Calculated properties

- MgZnSSe (P-4m2), +2% biaxial strain in the (001) plane: DFT-r2SCAN length of lattice vector a 4.081 angstrom, c-axis length 11.07 angstrom, theoretical density 3.616 g/cm^3, average nearest-neighbor distance 2.438 angstrom, distance from selenium to the closest atom in its first coordination shell 2.468 angstrom, longest Se–neighbour distance in the first coordination sphere 2.555 angstrom
- La2TaNb3Ru6 (I4mm): BEEF-vdW mean density of states in a window of roughly ±0.4 eV centred on E$_{F}$ 0.719 states/eV per atom
- Ti-Au compound TiAu$_{2}$ (P2/m, monoclinic): PET-OMat-S (machine-learned potential) average volume per atom 18 Å³/atom [measured: TiAu2 (I4/mmm): volume 16.74 Å³/atom (diffraction)]
- Ag-Cu compound AgCu$_{2}$ (P6$_{3}$/mmc, hexagonal): PBEsol+D3(BJ) theoretical bandgap 0.0 eV
- Al$_{4}$NP$_{3}$ (R3m, rhombohedral): rev-vdW-DF2 orientationally averaged effective hole mass (harmonic average) 0.373 m₀
- Ti-Fe-Zn-Cd compound Ti$_{8}$Fe$_{2}$ZnCd (I4/mmm, tetragonal): DFT-PBEsol isotropic aggregate V$_{P}$ 5.977 km s⁻¹, isotropic aggregate V$_{S}$ 3.194 km s⁻¹, Debye characteristic temperature from elastic data 428.7 K
- calcium tin selenide CaSn$_{2}$Se$_{3}$ (Immm, orthorhombic), sheared by +0.75% between the [001] and [010] axes: DFT-r2SCAN (remark: doubtful) directionally averaged long-wavelength refractive index 3.975
- BeCd$_{3}$SeTe$_{3}$ (Amm2, orthorhombic): DFT-r2SCAN relative permittivity ε$_{r}$ (electronic contribution, averaged over directions) 7.132, directionally averaged long-wavelength refractive index 2.671
- W-Ni-Mg compound WNi$_{3}$Mg$_{2}$ (P4/mmm, tetragonal): SevenNet-0 (machine-learned potential) (remark: doubtful: it relaxed to a cell whose proportions differ from the given one's by over 8%) elastic constant C$_{44}$ 62.13 GPa, Poisson's ratio (Hill) 0.395, isotropic aggregate V$_{P}$ 4.640 km s⁻¹, isotropic aggregate V$_{S}$ 1.934 km s⁻¹, Debye characteristic temperature from elastic data 269.4 K
- Mg$_{3}$Te$_{2}$S (Cc, monoclinic), +1.5% biaxial strain in (001), no Poisson relaxation: DFT-HSE06 theoretical E$_{g}$ (direct) 2.986 eV
- Ta4CoP (I422): HISS theoretical bandgap 0.0 eV
- Cd$_{3}$Hg$_{3}$S$_{2}$Se$_{4}$ (P3m1, trigonal): PET-OMat-S (machine-learned potential) formation energy per atom -0.4 eV atom⁻¹
- strontium magnesium antimonide SrMg$_{2}$Sb$_{2}$ (P$\bar{3}$m1, trigonal): DFT (LDA) average volume per atom 29 Å³/atom [measured: volume 29.96 Å³/atom (diffraction)]
- Cs2PdH6 (Fm-3m): sX-LDA theoretical E$_{g}$ (direct) 3.630 eV
- cadmium zinc selenide Cd$_{6}$ZnSe$_{7}$ (R3m, rhombohedral): DFT-r2SCAN (remark: without LO-TO splitting) highest-frequency Γ mode without LO–TO splitting 224 cm-1
- HfSH$_{2}$ (R3m, rhombohedral): DFT (LDA) formation energy per atom -1.1 eV atom⁻¹
- tantalum carbide Ta$_{3}$C$_{2}$ (P4/mbm, tetragonal): DFT-r2SCAN formation energy per atom -0.2 eV atom⁻¹
- Sc-Zr compound ScZr$_{3}$ (P$\bar{6}$m2, hexagonal): DFT-r2SCAN theoretical density 5.579 g/cm^3, average nearest-neighbor distance 3.176 angstrom, length of lattice vector a 3.263 angstrom, c-axis length 10.29 angstrom, ⟨d⟩ from the Sc site to its 12 NNs 3.237 angstrom
- SrH$_{4}$O$_{2}$Cl$_{2}$ (C2/m, monoclinic): DFT-HSE06 (remark: doubtful: it relaxed to a cell whose proportions differ from the given one's by over 8%) theoretical bandgap 6.8 eV
- Cd$_{4}$SO$_{3}$ (P$\bar{4}$3m, cubic): DFT-PBEsol formation energy per atom -0.9 eV atom⁻¹
- Nb-Co-Cu compound NbCo$_{2}$Cu (Fm$\bar{3}$m, cubic): DFT-PBEsol mean density of states in a window of roughly ±0.2 eV centred on E$_{F}$ 0.379 states/eV per atom, mean carrier speed at the Fermi energy 3.481 10⁵ m/s
- NaICl$_{6}$ (R$\bar{3}$, rhombohedral): vdW-DF-C09 Hill shear modulus 11.35 GPa, modulus of elasticity (Hill average) 29.77 GPa, elastic constant C$_{11}$ 44.16 GPa, elastic constant C$_{12}$ 19.08 GPa, elastic constant C$_{13}$ 18.12 GPa
- Zr-Sc-Ag-Ga compound Zr$_{3}$ScAg$_{4}$Ga$_{4}$ (C2/m, monoclinic): PET-OMat-S (machine-learned potential) Hill shear modulus 41.03 GPa, modulus of elasticity (Hill average) 107.5 GPa, highest zone-center phonon frequency of the computed cell 224.7 cm-1, energy relative to the composition-weighted average of ScAgGa and ZrAgGa in their P63/mmc forms 0.877 meV/atom, Poisson's ratio (Hill) 0.310, isotropic aggregate V$_{P}$ 4.411 km s⁻¹
- Pb-Bi compound Pb$_{4}$Bi (P$\bar{3}$m1, trigonal): r2SCAN+SOC average volume per atom 32 Å³/atom
- PbRuTeO$_{6}$ (P312, trigonal), external pressure of 10 GPa: DFT-HSE06 length of lattice vector a 5.174 angstrom, c-axis length 5.067 angstrom, theoretical density 7.518 g/cm^3, average nearest-neighbor distance 1.981 angstrom, distance from lead to the closest atom in its first coordination shell 2.460 angstrom, longest Pb–neighbour distance in the first coordination sphere 2.460 angstrom
- TiWS$_{2}$Te$_{2}$ (P$\bar{6}$m2, hexagonal), +2% strain along [11$\bar{2}$0], no Poisson relaxation: r2SCAN+rVV10 (remark: without LO-TO splitting) highest-frequency Γ mode without LO–TO splitting 365 cm-1
- Ga$_{2}$Al$_{2}$B$_{3}$P$_{7}$ (Imm2, orthorhombic): DFT (LDA) (remark: doubtful: it includes the strain energy of another functional's geometry) formation energy per atom -0.3 eV atom⁻¹
- titanium ruthenium carbide TiRu$_{3}$C (Pm$\bar{3}$m, cubic): MACE-MPA-0 (machine-learned potential) average volume per atom 13 Å³/atom
- Al$_{4}$PAsSb$_{2}$ (P3m1, trigonal): DFT-PBEsol (remark: without LO-TO splitting) highest-frequency Γ mode without LO–TO splitting 420 cm-1
- Au-Ag-In compound Au$_{4}$AgIn (C2/m, monoclinic), uniaxial strain ε = +1.6% along [001]: DFT-PBEsol (remark: without LO-TO splitting) highest-frequency Γ mode without LO–TO splitting 157 cm-1
- W-Ta compound WTa (Fd$\bar{3}$m, cubic), lattice fixed to that of WMo: DFT-HSE06 (remark: doubtful) mean carrier speed at the Fermi energy 8.085 10⁵ m/s
- Mg$_{2}$SSe (R$\bar{3}$m, rhombohedral), external pressure of 5 GPa: DFT-HSE06 theoretical bandgap 3.0 eV